First-principles data

Formula	Symmetry	Case	measured	Theory	Remark	Result
MoAs₂	C2/m, No. 12	+1% biaxial strain in the (010) plane	-	PET-MAD-S 1.6 (machine-learned potential)	-	elastic strain energy 2.738 meV atom⁻¹; average of the two in-plane principal stresses (tension taken as positive) 2.408 GPa
CoCuSn₆	R-3, No. 148	-	-	DFT-PBEsol	-	unit-cell parameter a 6.063 Å; c-axis lattice parameter 17.01 Å; ρ 7.679 g/cm^3; mean distance to the closest neighbouring atom 2.500 Å
C13H10N4S5	C2	at 0.5 GPa	-	r²SCAN+D3(BJ)	without LO-TO splitting	top zone-centre optical mode 3410 cm-1
Ca₂NbO₄	I4/mmm, No. 139	-	-	DFT (LDA)	-	formation enthalpy -3.3 eV/atom
Sn₃Si₂	R-3m, No. 166	-	-	vdW-DF-C09	-	density of states within about 0.2 eV of the Fermi energy 0.052 states/eV per atom
TaSi₃C₄	Amm2, No. 38	-	-	DFT-r2SCAN	-	density of states within about 0.2 eV of the Fermi energy 0.236 states/eV per atom; shear modulus (VRH average) 125.2 GPa; modulus of elasticity (Hill average) 313.6 GPa; Poisson's ratio (Voigt–Reuss–Hill average) 0.252; polycrystalline longitudinal sound velocity 8.134 km s⁻¹; polycrystalline transverse sound velocity 4.682 km s⁻¹
C₂H₃AuClN	P2₁/m, No. 11	at 2 GPa	-	r²SCAN+D3(BJ)	-	distance from Cl to its farthest first-shell neighbor 2.283 Å; volume change -10.91 %
CoAsO₄	P2/m, No. 10	-	-	r²SCAN+rVV10	-	incompressibility 91 GPa
fcc Ir	Fm-3m, No. 225	-3% biaxial strain in the (110) plane	-	DFT-HSE06	-	density of states within about 0.2 eV of the Fermi energy 0.637 states/eV per atom; avg. Fermi velocity vF 10.54 10⁵ m/s
CB₄Cl₆O	R3m, No. 160	+3% shear strain between [11-20] and [0001]	-	PET-OMAD-S+D3(BJ) (machine-learned potential)	-	elastic strain energy 0.047 meV atom⁻¹; shear stress 0.061 GPa
AgHgCdSiS4	I-4	-	-	BLYP	-	calculated band gap 0.0 eV
CaMg₂Hf₉P₃	P-3m1, No. 164	-	-	MACE-MPA-0 (machine-learned potential)	-	cell volume per atom 23 Å3/atom
W₄S₂Se₅Te	P3m1, No. 156	-	-	PBE0@PBE	-	calculated band gap 1.4 eV
Fe₅CoRh₂	I4/mmm, No. 139	-2.25% biaxial strain in the (001) plane	-	DFT-HSE06	-	density of states within about 0.2 eV of the Fermi energy 0.186 states/eV per atom; spin polarization near the Fermi level 6.56 %; maximum local spin moment 3.385 μB; elastic strain energy 12.96 meV atom⁻¹; average of the two in-plane principal stresses (tension taken as positive) -6.856 GPa
Be₂BO₃H	R-3c, No. 167	-	-	DFT-PBEsol	-	calculated band gap 6.0 eV
1T-SiTe2	P-3m1	+1.5% uniaxial strain along [11-20]	-	r²SCAN+D3(BJ)	-	mean lateral strain ε_lat -0.587 %
Sc5SeS4	Immm	-	-	r²SCAN+SOC	-	formation enthalpy -2.1 eV/atom
Ti3Rh6Fe2Ir	C2/m	-	-	DFT-r2SCAN	doubtful	formation enthalpy -0.6 eV/atom
Mg₂Cd₂S₂TeSe	P4/mmm, No. 123	-	-	PET-MAD-S 1.6 (machine-learned potential)	-	formation enthalpy -1.0 eV/atom
Zr₃GeO₈	I-42m, No. 121	at 1.5 GPa	Zr3GeO8 (I-42m) at ambient pressure: volume = 10.91 Å³/atom (diffraction)	DFT-r2SCAN	-	cell volume per atom 11 Å3/atom
CoAgCu₅	R3m, No. 160	-	-	DFT-r2SCAN	-	net spin moment 0.3 μ_B/atom
ZrMoSi	Pnma	+1.5% biaxial strain in the (001) plane	-	vdW-DF-cx	-	density of states within about 0.4 eV of the Fermi energy 0.490 states/eV per atom
Nb₂GaAl₃	R-3m, No. 166	-	-	DFT-r2SCAN	-	incompressibility 151 GPa
Zn4SSe2Te	Pmm2	at 2 GPa	-	DFT-r2SCAN	-	cell volume per atom 23 Å3/atom
cotunnite-type CdF₂	-	+3% biaxial strain in the (010) plane	-	DFT-HSE06	-	distance from F to its farthest first-shell neighbor 2.372 Å; lattice strain perpendicular to the (010) planes -2.244 %
Zr2AuIn3	R-3m	-	-	GW (G₀W₀@PBE)	-	density of states within about 0.2 eV of the Fermi energy 0.560 states/eV per atom
InSiTe₃	-	2D sheet, -3% biaxial strain in its plane	-	PET-OMat-S (machine-learned potential)	-	elastic strain energy 15.69 meV atom⁻¹; mean normal membrane stress (tension positive) -2.025 N/m
MnCu₃Fe₆Al₆	C2, No. 5	+0.5% biaxial strain in the (010) plane	-	DFT-PBEsol	-	density of states within about 0.4 eV of the Fermi energy 0.980 states/eV per atom; spin polarization near the Fermi level -0.93 %; maximum local spin moment 2.002 μB; elastic strain energy 0.581 meV atom⁻¹; average of the two in-plane principal stresses (tension taken as positive) 1.819 GPa
BaLi₂HfSe₄	I-42m, No. 121	-	-	DFT-PBEsol	-	incompressibility 34 GPa
Zr₂VS₄Te₂	Cm, No. 8	-	-	PBEsol+DMFT	-	maximum long-time d-shell magnetic moment in the paramagnetic phase 1.318 μB; largest instantaneous d-shell magnetic moment 2.104 μB; effective mass enhancement 2.092
Y₂Ir₆B	Fm-3m, No. 225	+2% biaxial strain in the (001) plane, other dimensions held	-	DFT-HSE06	-	calculated band gap 0.0 eV
Sc₃BiO	Pm-3m, No. 221	-	-	DFT-HSE06	-	density of states within about 0.2 eV of the Fermi energy 0.854 states/eV per atom